| compound | space group | case | theory | remark | result | experiment |
|---|---|---|---|---|---|---|
| BaAg2SnSe3Te | P1 | Al substituting for Sn, 1 in 4 | r²SCAN+rVV10 | doubtful: it includes the strain energy of another functional's geometry | substitution energy E<sub>sub</sub> -1.2 eV | - |
| InGa2BAs4 | R3m | (11-20) surface, 9.8 Å film | HSE03 | - | ionization potential (IP) 5.0 eV | - |
| Sr<sub>2</sub>Au<sub>4</sub>Ga<sub>3</sub>Al intermetallic | C222, No. 21 | In<sub>Au</sub> center (site 3 of 3), site fraction 1/12 | SevenNet-0 (machine-learned potential) | - | substitution energy E<sub>sub</sub> 1.0 eV | - |
| Be<sub>3</sub>SeS<sub>2</sub> | C2/m, No. 12 | - | PET-OMat-S+D3(BJ) (machine-learned potential) | - | mean atomic volume 16 Å³/atom | - |
| Tl2SeBr6 | I4/m | - | HSE06 | - | heat of formation -0.6 eV/atom | - |
| Ba2CuTeO6 | I4/mmm | Se-for-Te substitution, 1 out of 4 | r2SCAN | - | cell spin magnetic moment 3.999 Bohr magnetons; maximum local spin moment 0.698 Bohr magnetons | - |
| Au<sub>7</sub>Zn intermetallic | Fm-3m, No. 225 | Li<sub>Zn</sub> center, site fraction 1/4 | r2SCAN | - | lattice parameter a 8.186 Å; average of the 12 shortest interatomic distances from the doping site 2.890 Å; atomic volume change ΔΩ/Ω<sub>0</sub> -0.021 % | - |
| SrMg<sub>2</sub>As<sub>2</sub> (strontium magnesium arsenide) | P-3m1, No. 164 | (10-11) facet, 13.5 Å slab | LDA | - | EA 2.3 eV | - |
| NbW<sub>4</sub>S<sub>5</sub>Se<sub>5</sub> | Cm, No. 8 | two-dimensional (2D) nanosheet, number of layers: 2 | r²SCAN+D3(BJ) | - | mean nearest-neighbour distance 2.444 Å; thickness between the outermost atoms 9.882 Å; avg. interlayer spacing 6.306 Å | - |
| zinc metavanadate (ZnV<sub>2</sub>O<sub>6</sub>) | Amm2, No. 38 | - | r2SCAN | - | B<sub>0</sub> 75 GPa | ZnV2O6 (monoclinic ambient phase, C2/m): bulk modulus 129 GPa (300 K, high-pressure synchrotron powder XRD) |
| Al<sub>6</sub>C<sub>3</sub>N<sub>2</sub> | R-3m, No. 166 | Rh<sub>Al</sub> center (next to 1 N), site fraction 1/24 | HSE06 | doubtful: the moment doesn't fit the electron count, so bands are partly filled on this k-mesh | calculated largest eigenvalue gap in the neighborhood of the Fermi level 1.515 eV; calculated energy separation between the highest filled and lowest empty states 0.000 eV; cell spin magnetic moment 1 Bohr magnetons; maximum local spin moment 0.569 Bohr magnetons | - |
| TiVCrMn intermetallic | P4mm, No. 99 | - | HSE12s | - | calculated bandgap 0.0 eV | - |
| CsLiPbSe<sub>2</sub> (cesium lithium lead selenide) | - | (001) slab, ≈10-Å-thick layer with the outermost Cs substituted by Rb, indices in the ordered crystal's lattice basis | HSE06 | - | calculated smallest direct gap 2.283 eV | - |
| TaAl<sub>2</sub>C<sub>2</sub> (tantalum aluminum carbide) | P6<sub>3</sub>/mmc, No. 194 | Al<sub>Ta</sub>[0] center, 40 atoms/cell | PBEsol | - | average outward displacement of the defect's nearest neighbors -0.043 Å; max. displacement of host atoms 0.051 Å | - |
| Ca4GeS5 | I4 | (100) surface, 4.4 Å film | HLE16 | - | ionization potential (IP) 5.6 eV | - |
| TaRhZn<sub>2</sub> intermetallic | Cmm2, No. 35 | - | HSE12 | - | mean atomic volume 15 Å³/atom | - |
| Mn6Co5Ge | Cmmm | - | PET-OMat-S (machine-learned potential) | - | B<sub>0</sub> 133 GPa | - |
| CoSeBr | C2/m, No. 12 | two-dimensional (2D) nanosheet, number of layers: 2 | HSE06 | - | calculated smallest direct gap 2.193 eV | - |
| HfO2 | P42/nmc | V substituting for Hf, 6.25% V | vdW-DF-cx | - | cell spin magnetic moment 1 Bohr magnetons; maximum local spin moment 0.910 Bohr magnetons | - |
| Ti<sub>3</sub>NbAl<sub>2</sub>C<sub>2</sub> (titanium niobium aluminum carbide) | P3m1, No. 156 | - | r2SCAN | - | lattice parameter a 3.059 Å; cell length c 13.83 Å | - |
| Sc<sub>4</sub>Ag<sub>2</sub>CuAl intermetallic | R-3m, No. 166 | (11-20) facet, 11.8 Å slab | r2SCAN | - | E<sub>vac</sub> − E<sub>F</sub> 3.7 eV | - |
| Pb<sub>6</sub>S<sub>2</sub>SeTe<sub>3</sub> | C2/m, No. 12 | (010) facet, 6.6 Å slab | vdW-DF2 | doubtful | E<sub>vac</sub> − E<sub>F</sub> 4.7 eV | - |
| Rh<sub>3</sub>NiGa<sub>2</sub> intermetallic | P4/mmm, No. 123 | (110) facet, 4.2 Å slab | r2SCAN | - | specific surface energy 1.8 J/m2 | - |
| RaWF6 | R-3m | (11-20) surface, 7.6 Å film | N12 | doubtful: it includes the strain energy of another functional's geometry | specific surface energy 0.2 J/m2 | - |